r2SCAN gives MgLa2Y (P4mm, #99) a volume of 33 Å³/atom. LAK gives RuNiMgGa (F-43m) a volume of 14 Å³/atom. PBEsol gives Mn3FeAl4 (P4/mmm, #123) ((110)-plane biaxial strain: -1.5%) a volume of 12 Å³/atom. r2SCAN predicts that AgZnSH (R-3m, #166) has a volume of 15 Å³/atom. MACE-MPA-0 (machine-learned potential) gives Cd2SnZn2Te5 (Imm2, #44) a volume of 36 Å³/atom. HSE06 predicts that Mg2Pb2SnS5 (R3m, #160) has a volume of 23 Å³/atom. When V (Im-3m) is measured, the volume is 13.85 Å³/atom (diffraction). GAM gives vanadium metal (Pm-3n, #223) a volume of 14 Å³/atom. HSE06 predicts that ordered Ba0.5Ca0.5C2N2S2 (C2, #5) has a volume of 20 Å³/atom. Experimentally, unstrained BAsO4 (I-4) has a volume of 11.26 Å³/atom (diffraction). LDA predicts that cristobalite-type boron arsenate ((110)-plane biaxial strain: +2.4%) has a volume of 11 Å³/atom. r2SCAN gives TiMo2SiC4 (P3m1, #156) a volume of 12 Å³/atom. In experiments on unstrained MnCo2Si (Fm-3m), the volume is 11.09 Å³/atom (diffraction). PBEsol gives full-Heusler MnCo2Si ((110)-plane biaxial strain: +3%) a volume of 11 Å³/atom. SevenNet-l3i5 (machine-learned potential) predicts that Ca2Hf3O8 (C2/m, #12) has a volume of 14 Å³/atom. PBEsol gives ordered Hf1.5Zr1.5Rh2Cu (I4/mmm, #139) a volume of 17 Å³/atom. MACE-MPA-0 (machine-learned potential) predicts that Cs4TlBr5 (I4, #79) ((001)-plane biaxial strain: -0.5%) has a volume of 47 Å³/atom. MACE-MPA-0 (machine-learned potential) predicts that NbNi6Ga (P4/mmm, #123) has a volume of 12 Å³/atom. PBEsol predicts that ZnCdHgAsI3 (Pm, #6) has a volume of 35 Å³/atom. LDA gives tin dibromide (C2/m, #12) a volume of 29 Å³/atom. WC gives ilmenite-type zinc tin trioxide (+1.2% strain applied along the [0001] axis) a volume of 12 Å³/atom. PBEsol gives BaPd2Ge (R-3m, #166) a volume of 23 Å³/atom. PBEsol gives W3N2 (R-3c) a volume of 11 Å³/atom. HSE06 predicts that ordered Cs0.5K0.5Li2As0.5P0.5 (Pmm2, #25) has a volume of 24 Å³/atom. vdW-DF3-opt2 gives NaIn2BiI6 (R3, #146) a volume of 43 Å³/atom. PET-OMAD-S (machine-learned potential) gives MgYAu2 (Fm-3m, #225) a volume of 20 Å³/atom. HISS+SOC gives Ta6CSb (R-3) a volume of 17 Å³/atom. HSE06 gives Pb3CdS4 (Pmmm, #47) a volume of 25 Å³/atom. r2SCAN+D3(BJ) gives GeSSe (P3m1, #156) a volume of 21 Å³/atom. PET-OMAD-S (machine-learned potential) gives scheelite strontium tungsten oxide (I41/a, #88) a volume of 14 Å³/atom. PBEsol gives Ba2ZnAu (P3m1, #156) a volume of 39 Å³/atom. r2SCAN+D4 gives ZnGa2SiP4 (I-42m) a volume of 19 Å³/atom. r2SCAN+SOC gives LiMoOsAl (F-43m, #216) ((001)-plane biaxial strain: +2.4%) a volume of 14 Å³/atom. r2SCAN predicts that ScWN3 (R3c) has a volume of 12 Å³/atom. PBEsol+D3 predicts that BaZnBiF (P4/nmm, #129) has a volume of 23 Å³/atom.